Calculated properties

We ran r2SCAN+D4 on Eu3In2P4 (space group #58) and found that its formation energy is -1.05 eV/atom. We ran BLYP on fluorite TbO2 (space group #225) (4f in valence) and found that its spin contribution to the Tb magnetic moment is 6.19 Bohr magnetons. When TbO2 (Fm-3m) is measured, the ordered moment is 6.25 μB (for Tb). We ran LAK on ScRh3 (space group Pm-3m) and found that its unit cell dimension a is 3.962 angstrom. Experiment gives ScRh3 (Pm-3m) a = 3.903 Å (polycrystal). When α-As2Te3 is calculated with r2SCANh, Reuss's bound, as under hydrostatic pressure, the compression modulus is 13 GPa. Measurements on As2Te3 (C2/m) find a bulk modulus of 24 GPa (powder, high-pressure X-ray diffraction). We ran BEEF-vdW, with its ensemble's spread on rhombohedral Sb2Te3 (space group R-3m) and found that its formation energy is -0.11 eV/atom. Experiment gives Sb2Te3 (R-3m) a formation enthalpy of -59.05 kJ/mol (powder, 298 K, EMF with glycerol electrolyte). When GdFe3(BO3)4 (space group R32) is calculated with BLYP, the elastic tensor component C33 is 180 GPa, the elastic tensor component C44 is 39.3 GPa and the elastic tensor component C66 is 59.0 GPa. When ordered Ba0.6Sr0.4TiO3 (space group #12) (at the r²SCAN equilibrium geometry) is calculated with an optimally tuned hybrid with spin-orbit coupling, the calculated energy band gap is 3.42 eV. Experiment gives Ba0.6Sr0.4TiO3 (alloy, Pm-3m) an optical gap of 3.1 eV (ceramic, UV-vis absorption). We ran vdW-DF2 on KPb2Cl5 (space group #14) and found that its compression modulus is 23 GPa. When BeTe (space group #216) is calculated with MS2, the formation energy is -0.47 eV/atom. We ran HSEsol on Cs2AgF4 (space group #64) and found that its spin contribution to the Ag magnetic moment is 0.60 Bohr magnetons. When orthorhombic PtGe is calculated with B3LYP, the unit cell dimension a is 5.929 angstrom, the unit-cell parameter b is 3.745 angstrom and the c is 6.243 angstrom. Experimentally, PtGe (Pnma) has a = 5.719, b = 3.697, c = 6.084 Å (diffraction, on the paper's own axes). When BaSn2S5 (space group Pccn) is calculated with BLYP, the calculated energy band gap is 1.32 eV. In the lab, BaSn2S5 (orthorhombic) shows a band gap of 2.35 eV (single crystal, approximate value). We ran PBE0 on MgNb2O6 (space group #60) and found that its calculated minimum direct band gap is 6.07 eV. As measured, MgNb2O6 (Pbcn) has an optical gap of 4.2 eV (single crystal, 15 K, optical absorption edge). When CoGa2O4 (space group Imma) is calculated with revTPSS (remark: in its own antiferromagnetic order), the net magnetization is 0.00 μB/atom. When kagome-staircase Ni3V2O8 is calculated with vdW-DF3-opt2 (remark: in its own antiferromagnetic order), the net magnetization is 0.00 μB/atom. When 1T-ZrS2 (geometry from r2SCAN plus rVV10 nonlocal correlation) is calculated with G0W0 from r2SCAN, the calculated minimum direct band gap is 2.68 eV.